Computed values

[PBEsol] Zr3Ti3SiAs2 in P-62m, #189: E_form = -1.03 eV/atom
[LAK] Mg4Cu2SnGe in P-6m2 (remark: doubtful: it includes the strain energy of another functional's geometry): E_form = 0.05 eV/atom
[PBEsol+D3(BJ)] Ag3CuIn2 in Pm, #6 (remark: doubtful: it includes the strain energy of another functional's geometry): E_form = -0.01 eV/atom
[r²SCAN] LaCoGa5 in P4/mmm, #123: E_form = -0.40 eV/atom
[r²SCAN+D3(BJ)-ATM] chalcostibite CuSbS2: E_form = -0.38 eV/atom [experimental value: formation enthalpy -0.329 eV per atom (at 298 K, by electromotive force measurements)]
[HSE06] LaRhSi2 in R-3m, #166 (remark: doubtful: it includes the strain energy of another functional's geometry): E_form = -1.07 eV/atom
[r²SCAN] TlInSeI6 in I-4: E_form = -0.42 eV/atom
[PET-OMAD-S (machine-learned potential)] PbSi2Ge in Cm: E_form = 0.26 eV/atom
[SevenNet-0 (machine-learned potential)] delta′-Ti2N: E_form = -1.37 eV/atom [experimental value: Ti2N (P42/mnm): formation enthalpy -397.4 kJ/mol (handbook value quoted as experimental)]
[optB88-vdW] Rb2Li2GeO4 in C2/m, #12: E_form = -1.88 eV/atom
[revTPSS] K2ZrRuO6 in Amm2, #38 (remark: doubtful: it includes the strain energy of another functional's geometry): E_form = -1.79 eV/atom
[optB86b-vdW] Zr2TaNbGe2 in P-4m2: E_form = -0.68 eV/atom
[r²SCAN] NbPt in P2/m: E_form = -0.71 eV/atom
[HSE06] AlIn2P3 in P6_322, #182: E_form = -0.04 eV/atom
[PET-OMat-S (machine-learned potential)] ordered HgS0.375Se0.125Te0.5 in P3m1, #156: E_form = -0.12 eV/atom
[rev-vdW-DF2] Pt2CdGa2 in P-3m1: E_form = -0.43 eV/atom
[HSE06] Mg6Pd2Ga in P-3m1, #164: E_form = -0.42 eV/atom
[rev-vdW-DF2] WInO4 in P2_1/c, #14 (remark: doubtful: it includes the strain energy of another functional's geometry): E_form = -1.98 eV/atom
[HSE06] Zr3Ir2In3 in P-62m, #189 (remark: doubtful: it includes the strain energy of another functional's geometry): E_form = -0.77 eV/atom
[r²SCAN] ordered Ca2MgTe2.5S0.5 in C2/m, #12: E_form = -1.66 eV/atom
[MACE-MPA-0 (machine-learned potential)] Sc6TaO12 in R-3, #148: E_form = -3.48 eV/atom
[MACE-MPA-0 (machine-learned potential)] Y3Si2N3O4 in I-4m2: E_form = -2.34 eV/atom
[BLYP] V3Ir5 in Amm2, #38 (remark: doubtful: it includes the strain energy of another functional's geometry): E_form = -0.44 eV/atom
[HSE06] RuPdSi2 in P4/mmm, #123 (remark: doubtful: it includes the strain energy of another functional's geometry): E_form = -0.52 eV/atom
[LDA] ZrMo5C6 in P4/mmm, #123 (remark: doubtful: it includes the strain energy of another functional's geometry): E_form = -0.07 eV/atom
[LDA] MoRuHg in I4mm, #107: E_form = 0.20 eV/atom
[PBEsol] Mg8In in I4/mmm: E_form = -0.04 eV/atom
[r²SCAN+SOC] CaTiPt2In in I-4m2, #119 (remark: doubtful: it includes the strain energy of another functional's geometry): E_form = -0.81 eV/atom
[r²SCAN] Al4As3Bi in P-43m, #215: E_form = -0.42 eV/atom
[PET-MAD-S 1.6 (machine-learned potential)] ordered Cd0.6Hg0.4Te in R3m, #160: E_form = -0.43 eV/atom
[LDA] KTlCu4Nb2S8 in Pm (remark: doubtful: it includes the strain energy of another functional's geometry): E_form = -0.77 eV/atom
[SevenNet-0 (machine-learned potential)] ordered Hf0.5Ti0.5V2Mn3 in I4/mmm, #139: E_form = -0.24 eV/atom